Simulation summary

PET-OMat-S (machine-learned potential) gives Au2In (space group Pnma, No. 62) a bulk elastic modulus of 68 GPa.
HSE06 gives Hf2InO7Y (space group Imma, No. 74) an electron effective mass of 0.34 mₑ.
r²SCAN predicts that Sc2MnCdC (space group P4/mmm) (remark: not the ground state; doubtful) has a lowest optical phonon frequency at Γ (imaginary shown as negative) of 97.11 cm-1.
r²SCAN gives PSi2Te3Y6 (space group C2/m, No. 12) (ε_biax = +1% in the (001) plane) an average volume per atom of 27.3 Å³ per atom.
r²SCAN+rVV10 predicts that H2O3Pb2 (space group P-3m1, No. 164) has a ΔEf of -1.06 eV atom⁻¹.
GW (G0W0@HSE06) predicts that Ge3O8Zr (space group P-42m, No. 111) has a calculated Eg^dir of 4.236 eV.
TPSS predicts that inverse perovskite InNSc3 has an average volume per atom of 17.7 Å³ per atom. Measurements on it find a volume of 17.60 Å³/atom (diffraction).
r²SCAN+rVV10 gives ScCuZnAl (space group F-43m) a ΔEf of -0.42 eV atom⁻¹.
PBEsol predicts that BiCs3CuRb2Sb (space group R3m, No. 160) (external pressure of 6 GPa) has a hole effective mass mh* harmonically averaged over directions of 0.775 mₑ.
r²SCAN+D3(BJ) gives InAlCl6 (space group C2) (+0.5% uniaxial strain along [100]) a median energy of optical transitions of 10.09 eV, an energy difference ΔE with respect to the unstrained lattice of 0.046 meV atom⁻¹ and a σ (uniaxial, tension positive) of 0.242 GPa.
HSE06 gives Bi2Si3O9 (space group P63/m) (+1.5% biaxial strain in the (10-10) plane, other dimensions held) a calculated Eg^dir of 5.117 eV.
PET-OMat-S+D3(BJ) (machine-learned potential) predicts that CuO7ScV2 (space group C2, No. 5) (remark: without LO-TO splitting) has a highest-frequency Γ mode without LO–TO splitting of 893 cm-1.
r²SCAN predicts that ClI2Na3 (space group Imm2, No. 44) has a ΔEf of -1.67 eV atom⁻¹.
LDA predicts that C4H10Se (space group P1, No. 1) (cell parameters taken from C4H10S) has an electron effective mass of 0.99 mₑ.
PBEsol gives Co3Ni2Pt (space group P2/m, No. 10) (uniaxial strain ε = +2.25% along [010]) a net magnetization of 1.14 μB/atom.
PBEsol gives Rh2VAl (space group Fm-3m) an electronic density of states near the Fermi level (within about 0.2 eV) of 1.329 states/eV per atom, an average electron speed at the Fermi level of 1.793 10⁵ m/s, a spin polarization near the Fermi level of 63.59 % and a largest on-site spin moment of 1.076 μ_B.
HSE06 predicts that HfPt6Y (space group P4/mmm, No. 123) has an average volume per atom of 16.5 Å³ per atom.
r²SCAN predicts that Cd2PbSe2Te (space group P3m1, No. 156) has a hole effective mass mh* harmonically averaged over directions of 0.459 mₑ and a median energy of optical transitions of 4.125 eV.
BLYP gives fcc Pt (-3.6% axial strain along [001] at fixed cross-section) an electronic density of states near the Fermi level (within about 0.2 eV) of 1.935 states/eV per atom, an average electron speed at the Fermi level of 3.915 10⁵ m/s, an energy difference ΔE with respect to the unstrained lattice of 18.41 meV atom⁻¹ and a σ (uniaxial, tension positive) of -9.715 GPa.
HSE06 gives IrMoRhW (space group Pmmm, No. 47) an average volume per atom of 14.5 Å³ per atom.
r²SCAN predicts that AlCo8Ga4Mn3 (space group Pm-3m, No. 221) has a net magnetization of 0.92 μB/atom.
HSE06 gives CrPd5Te (space group P4/mmm) a calculated VBM–CBM gap of 0.00 eV.
r²SCAN gives Ni2Ru3 (space group R-3m, No. 166) an electronic density of states near the Fermi level (within about 0.2 eV) of 1.118 states/eV per atom, a spin polarization near the Fermi level of -28.78 % and a largest on-site spin moment of 0.716 μ_B.
LDA predicts that Si4CSn3 (space group R3m) (at 2 GPa) has a calculated VBM–CBM gap of 0.00 eV.
r²SCAN50 gives KBa2O6Br (space group R-3) a calculated VBM–CBM gap of 7.26 eV.
sX-LDA gives Br3F (space group Cmc2_1, No. 36) a calculated VBM–CBM gap of 2.64 eV.
r²SCAN gives D022 Pt3V (non-spin-polarized) an electronic density of states near the Fermi level (within about 0.4 eV) of 0.913 states/eV per atom.
BEEF-vdW gives Bi2Se6Sr3 (space group R-3m, No. 166) a hole effective mass mh* harmonically averaged over directions of 0.682 mₑ.
r²SCAN predicts that orthorhombic NiSiTi (space group Pnma, No. 62) (uniaxial strain ε = -1% along [100]) has an electronic density of states near the Fermi level (within about 0.4 eV) of 0.480 states/eV per atom, an energy difference ΔE with respect to the unstrained lattice of 1.094 meV atom⁻¹ and a σ (uniaxial, tension positive) of -2.520 GPa.
PBEsol+DMFT gives MoPtSe2Te2 (space group P-3m1, No. 164) a largest long-lived d-shell local moment in the paramagnetic state of 0.232 μ_B, a highest instantaneous on-site magnetic moment of the d electrons of 1.872 μ_B and a m*/m_band of 1.182.
PBEsol predicts that Al2CoHf2Ir2Ni (space group P-4m2, No. 115) (uniaxial strain ε = -2% along [100]) has an electronic density of states near the Fermi level (within about 0.2 eV) of 0.528 states/eV per atom, a spin polarization near the Fermi level of 10.17 %, a largest on-site spin moment of 0.918 μ_B, an energy difference ΔE with respect to the unstrained lattice of 3.642 meV atom⁻¹ and a σ (uniaxial, tension positive) of -3.502 GPa.
PET-OMat-S (machine-learned potential) predicts that CuGaZr (space group P6_3/mmc, No. 194) has a ΔEf of -0.44 eV atom⁻¹.